Calculated properties

Co4S3OCl4 (space group P3m1, no. 156) by rVV10 → V/N 16.9 Å³ per atom
Mg2ZnCd3Se4Te2 (space group P1) by DFT-r2SCAN → V/N 29.0 Å³ per atom
Ti2CO (space group R3m) by DFT-r2SCAN → V/N 10.0 Å³ per atom
SrBe2N2 (space group I4/mcm, no. 140) by DFT-r2SCAN → V/N 11.9 Å³ per atom [measured: volume 11.93 Å³/atom (diffraction)]
Ba3Ti2S7 (space group I4/mmm, no. 139), under 2 GPa pressure by PET-OMAD-S (machine-learned potential) → V/N 22.8 Å³ per atom
Sc2PbTiO6 (space group R3, no. 146), ε_biax = +2.4% in the (0001) plane by r2SCAN+rVV10 → V/N 12.7 Å³ per atom
FrCsAt2 (space group P4/mmm, no. 123), ε_biax = -1.6% in the (001) plane by r2SCAN+rVV10+SOC → V/N 50.3 Å³ per atom
NaTi2BiO6 (space group R3, no. 146) by TM → V/N 11.7 Å³ per atom
LaYO4 (space group Cm, no. 8) by DFT-PBEsol → V/N 13.8 Å³ per atom
NaSrBi (space group F-43m, no. 216) by PET-MAD-S 1.6 (machine-learned potential) → V/N 39.0 Å³ per atom
MgPt2In (space group Cmcm, no. 63) by DFT-HSE06 → V/N 16.6 Å³ per atom
Ag2CdGeSeSTe2 (space group Cm, no. 8) by DFT-PBEsol → V/N 27.4 Å³ per atom